Computed values

Dy1 Sn1 Zn1 (P63/mmc) by r2SCAN+rVV10 => incompressibility 75 GPa
Al2 C1 S1 (I-42d) by HSEsol => formation energy from the elements -0.7 eV per atom
RuSbS (P21/c) by HSE06 => magnetization M 0.0 μ_B/atom
RhGeTe4 (P2/m) by r2SCAN+rVV10 => cell volume per atom 25 Å^3/atom
As4 K2 Zn5 (Cmcm) by r2SCAN+rVV10 => Wulff shape elongation 1.034, equilibrium crystal shape (ECS) flatness 1.1, Wulff-shape surface energy Σγ_hkl A_hkl/ΣA_hkl 0.61 J/m², formation energy of a 5 nm nanoparticle -0.340 eV per atom, sphericity (Wulff construction) 0.95
RbCa2Ta3O10 (P4/mmm) by HSE06 => formation energy from the elements -3.0 eV per atom
Al2 Mg1 S4 (Pnma) by HSE06 => calculated band gap 4.0 eV [experiment: optical gap = 4.33 eV (at 13 K, by optical absorption, on a single crystal)]
Mo4 Nb2 W3(01-16) surface (P-3m1) by r2SCAN => workfunction 4.0 eV